With sX-LDA, we obtain for a neutral I vacancy (5-fold site) in vacancy-ordered double perovskite Rb2TeI6 [P4/mnc] (36-atom cell) a calculated largest eigenvalue gap in the neighborhood of the Fermi level of 1.122 eV, a calculated E<sub>gap</sub> (HOMO-LUMO) of 1.122 eV, a net spin magnetic moment per cell of 1 μB and a highest spin magnetic moment among all atomic sites of 0.471 μB. When undoped Rb2TeI6 (P4/mnc) is measured, the optical gap is 1.46 eV (300 K, diffuse reflectance).

Calculations on a neutral Na vacancy in NaNbS6 [Cc] (32-atom cell) with DFT (r2SCAN) yield a calculated largest eigenvalue gap in the neighborhood of the Fermi level of 1.468 eV and a calculated E<sub>gap</sub> (HOMO-LUMO) of 0.319 eV.